M06 predicts that cubic scandium gold germanide (ScAuGe) (F-43m, #216) (on the lattice of ScAuSn) has a computed minimum direct energy gap of 1.156 eV.

r²SCAN predicts that rhombohedral Pb4SiGe3 (R3m, #160) has a D_calc of 7.404 g cm⁻³, a mean nearest-neighbour distance of 2.645 Å, a lattice parameter a of 3.992 Å, a c lattice constant of 52.41 Å and an average distance from the Pb site to its 4 nearest neighbors of 3.092 Å.

MACE-MPA-0 (machine-learned potential) predicts that monoclinic strontium aluminum tantalate (Sr2AlTaO6) (C2/m, #12) has a bulk modulus K of 161 GPa.

MACE-MPA-0 (machine-learned potential) predicts that PdCuO2 (C2/m) has a bulk modulus K of 71 GPa.

r²SCAN gives tetragonal sodium magnesium indium selenide (NaMg2InSe4) (I-42m, #121) a computed energy band gap of 2.58 eV.

PBEsol gives orthorhombic yttrium cobalt germanide (YCo2Ge2) (Fmmm, #69) a computed energy band gap of 0.00 eV.

HSE06+D3 gives rhombohedral carbon dioxide (CO2) (R-3m, #166) (at 1.5 GPa) (remark: doubtful: two programs disagree under rVV10) a computed minimum direct energy gap of 9.435 eV.

LDA gives triclinic CuAl7 intermetallic (P-1, #2) (on the lattice of AgAl7) an electronic density of states near the Fermi level (within about 0.2 eV) of 0.359 states/eV per atom.

AM05 gives hexagonal cobalt monosilicide (CoSi) (P63/mmc, #194) (remark: doubtful: it includes the strain energy of another functional's geometry) an E − E(P213) of 355.8 meV per atom.

PBEsol+SOC predicts that orthorhombic scandium aluminum nitride (Sc2AlN3) (Pmmm, #47) (remark: doubtful: it includes the strain energy of another functional's geometry) has an enthalpy of formation of -1.71 eV per atom.

r²SCAN gives orthorhombic Hf2ZrPb3 intermetallic (Cmmm, #65) a D_calc of 12.51 g cm⁻³, a mean nearest-neighbour distance of 2.998 Å, a lattice parameter a of 4.209 Å, a b-axis length of 15.81 Å, a c lattice constant of 4.268 Å and an average distance from the Pb site to its 12 nearest neighbors of 3.254 Å.

LDA gives orthorhombic K5H4I (Immm, #71) a computed energy band gap of 3.13 eV.

PBEsol predicts that tetragonal cobalt ruthenium silicide (Co2RuSi2) (I4/mmm, #139) (+2% biaxial strain in the (001) plane, other dimensions held) (remark: without LO-TO splitting) has a highest-frequency Γ mode without LO–TO splitting of 487 1/cm.

PET-OMAD-S (machine-learned potential) predicts that tetragonal titanium molybdenum nitride (TiMo2N) (P4/nmm, #129) has a lowest zone-center optical phonon frequency (negative if imaginary) of 105.0 1/cm.

HSE06 predicts that rhombohedral beryllium zinc selenide (BeZnSe2) (R-3m, #166) has an average volume per atom of 16.7 Å³ per atom.

r²SCAN gives tetragonal PoAl2S4 (I4/m, #87) a lattice parameter a of 7.573 Å, a c lattice constant of 6.065 Å, a D_calc of 3.735 g cm⁻³, a mean nearest-neighbour distance of 2.343 Å and an average bond length from Al to its 4 closest atoms of 2.272 Å.

PBEsol gives trigonal barium aluminum tungsten oxide (Ba3Al2WO9) (P-3m1, #164) (remark: without LO-TO splitting) a highest-frequency Γ mode without LO–TO splitting of 770 1/cm.

PET-OMat-S (machine-learned potential) gives orthorhombic Hf2Mo2C3N (Pmmm, #47) (remark: without LO-TO splitting) a highest-frequency Γ mode without LO–TO splitting of 707 1/cm.

HSE06 gives tetragonal HfZr3Pt2 intermetallic (P4mm, #99) a lowest zone-center optical phonon frequency (negative if imaginary) of 69.14 1/cm.

SevenNet-0 (machine-learned potential) predicts that monoclinic ruthenium iron phosphide (RuFeP4) (P2/m, #10) has an average volume per atom of 13.8 Å³ per atom.

rVV10 predicts that Pb3Zn3TeSe5 (Cm) has a computed energy band gap of 0.41 eV.

PET-MAD-S 1.6 (machine-learned potential) predicts that tetragonal lithium indium aluminum selenide (Li2InAlSe4) (I-42m, #121) has an isotropic shear modulus μ (Hill approximation) of 17.87 GPa, a polycrystalline Young's modulus (Hill) of 46.32 GPa, a C11 of 57.58 GPa, a C12 of 38.06 GPa, a C13 of 27.43 GPa and a C33 of 45.95 GPa.

rVV10 predicts that monoclinic niobium diarsenide (NbAs2) (C2/m, #12) (+3% biaxial strain in the (100) plane, other dimensions held) has a computed energy band gap of 0.00 eV. Measurements on unstrained NbAs2 (C2/m) find a band gap of 0 eV (a metal, no gap).

PBEsol gives ZnBe4S2Se3 (Imm2) a conduction-band effective mass of 0.45 m_0.

HSE06 gives triclinic CuAg3Si2Se6 (P1, #1) a lowest zone-center optical phonon frequency (negative if imaginary) of 29.69 1/cm.

r²SCAN+rVV10 predicts that orthorhombic TiNi2 intermetallic (Cmcm, #63) (+2% uniaxial strain along [010], other dimensions held) has a strain energy per atom of 3.895 meV per atom and a σ_uniaxial (tensile > 0) of 5.094 GPa.

PET-MAD-S 1.6 (machine-learned potential) gives tetragonal Au4Ag2ZnCd intermetallic (I4/mmm, #139) (+3% uniaxial strain along [110]) a strain energy per atom of 1.416 meV per atom and a σ_uniaxial (tensile > 0) of 0.720 GPa.

MACE-MPA-0 (machine-learned potential) gives tetragonal AgZr2Sn intermetallic (I4/mmm, #139) a lowest zone-center optical phonon frequency (negative if imaginary) of 101.3 1/cm.

HSE06 predicts that hexagonal neodymium copper silicide (NdCuSi) (P63/mmc, #194) has a magnetic moment per atom of 1.01 Bohr magnetons per atom.

PET-OMat-S (machine-learned potential) gives orthorhombic Pt3Zn intermetallic (Cmmm, #65) an enthalpy of formation of -0.33 eV per atom.

r²SCAN predicts that Ga5AsSb4 (R3m) (remark: metallic, and in good metals electrons carry most of the heat; the lattice part leaves out scattering by electrons, so may be too high) has a lowest zone-center optical phonon frequency (negative if imaginary) of 35.97 1/cm, an average lattice thermal conductivity at 300 K of 20.98 W/(m K), a phonon thermal conductivity perpendicular to the c-axis at 300 K of 22.38 W/(m K) and an isotopically pure lattice thermal conductivity κ_pure at 300 K, averaged over x, y and z of 21.40 W/(m K).

HISS+SOC gives CsMg4Sb3 (P4/mmm) (at 2 GPa) (remark: without LO-TO splitting) a highest-frequency Γ mode without LO–TO splitting of 294 1/cm.